crystal & space group & system & method & remark & computed minimum vertical band gap [eV] & experiment \\
\hline
CdZnI$_{4}$ & - & isolated sheet & HSE06 & - & 3.274 & - \\
LiBaBi & P-6m2 & - & PBE0 & - & 1.461 & - \\
Na$_{2}$CaH$_{2}$Cl$_{2}$ & P4/mmm & - & WC & - & 2.524 & - \\
Mg$_{8}$S$_{7}$Se & P3m1 & +0.5% uniaxial strain along [0001] & r²SCAN & - & 3.412 & - \\
Mg2SSe & P-4m2 & +0.5% uniaxial strain along [110] & PBEsol & - & 2.699 & - \\
CdZnO2 & P3m1 & -1% biaxial strain in the (0001) plane & SCAN & - & 0.319 & - \\
LaYO$_{3}$ (lanthanum yttriate) & P3m1 & +2% biaxial strain in the (0001) plane & PBE0@PBE & - & 6.905 & - \\
SnSi$_{4}$C$_{5}$ & R3m & - & PBEsol & - & 2.435 & - \\
AlB$_{7}$N$_{8}$ & Pmm2 & at 1 GPa & HSE06@PBE & - & 4.050 & - \\
MoNa2O6Ti & No. 146 & -1.5% biaxial strain in the (0001) plane & PBEsol & - & 2.065 & - \\
SiO$_{2}$ (silicon dioxide) & C2/c & +1.6% uniaxial strain along [001] & HSE06@PBE & - & 7.442 & unstrained SiO2 (P42/mnm): optical gap 8.75 eV (single crystal, 290 K, optical absorption threshold) \\
CaAl2Si2-type BaCd$_{2}$As$_{2}$ & - & - & PBE0@PBE & doubtful: differences from other cells or methods may come from unequal k-meshes, smearings or other settings & 1.274 & band gap 0.73 eV (powder, photoluminescence) \\
BeS (beryllium sulphide) & F$\bar{4}$3m & on the lattice of BeSe & GW (G0W0 from PBE) & - & 5.811 & - \\
LaYAl2O6 & I-42m & - & HSE06@PBE & - & 5.422 & - \\
SnF2 & P41212 & -1% biaxial strain in the (110) plane & PBEsol0 & - & 5.557 & - \\
ScInN$_{2}$ & P$\bar{3}$m1 & - & revTPSS & - & 1.117 & - \\
PbSn$_{2}$C$_{3}$ & P3m1 & -3% uniaxial strain along [0001], other dimensions held & r²SCAN & - & 0.358 & - \\
GaSbSe2Te & - & sheet, +1.5% biaxial strain in its plane & HSE06@PBE & - & 1.203 & - \\
wurtzite cadmium(II) sulfide & P6$_{3}$mc & +0.8% biaxial strain in the (0001) plane & HSE06 & - & 1.918 & unstrained CdS (P63mc): band gap 2.42 eV (bulk) \\
rutile hafnium dioxide & - & at 3 GPa & GW (G0W0 from PBE) & - & 5.506 & HfO2 (phase not stated) at ambient pressure: smallest direct gap 5.9 eV \\
InGaAl2S5O & P1, #1 & -3% biaxial strain in the (001) plane & HSE06 & - & 2.865 & - \\
PbMgSe$_{2}$ & P3m1 & on the lattice of PbCdSe2 & PBE & - & 1.899 & - \\
GaAlO$_{3}$ & R3c & - & HSE06 & - & 5.489 & GaAlO3 (alloy, R-3c): band gap 6.45 eV (film, XPS energy-loss onset) \\
Ga2PAs & Pmn21 & - & GW (G0W0 from PBE) & - & 1.836 & GaP0.5As0.5 (alloy, F-43m): smallest direct gap 2.04 eV (polycrystal, 1e+17 carriers per cm³, 300 K, electroreflectance) \\
rock-salt gallium(III) nitride & Fm$\bar{3}$m & - & PBEsol & - & 2.547 & GaN (2H, P63mc): band gap 3.4 eV \\
TiZrO$_{4}$ & I$\bar{4}$m2 & - & PBE0 & - & 4.717 & TiZrO4 (alloy, Pbcn): band gap 3.65 eV (diffuse reflectance at room temperature) \\
Ce$_{3}$ZrO$_{8}$ & C2/m & - & HSE03 & - & 3.463 & - \\
HfSi$_{2}$N$_{4}$ & I$\bar{4}$2d & - & RPBE & - & 3.158 & - \\
CaO (calcia) & - & +3% biaxial strain in the (001) plane, other dimensions held & PBE & - & 4.017 & unstrained CaO (NaCl type, Fm-3m): smallest direct gap 6.88 eV (single crystal, 2 K, direct gap at X point) \\
Ga$_{3}$V$_{3}$N$_{8}$ & P$\bar{6}$ & +3% uniaxial strain along [0001], other dimensions held & AM05 & - & 0.622 & - \\
Nb$_{2}$O$_{5}$ (niobia) & Cmmm & - & PBE0@PBE & - & 4.688 & Nb2O5 (orthorhombic, Pbam): band gap 3.5 eV \\
Pb$_{5}$Zr$_{3}$Ti$_{2}$O$_{15}$ (PZT 60/40) & Cm & +2% uniaxial strain along [100] & PBEsol & - & 2.721 & - \\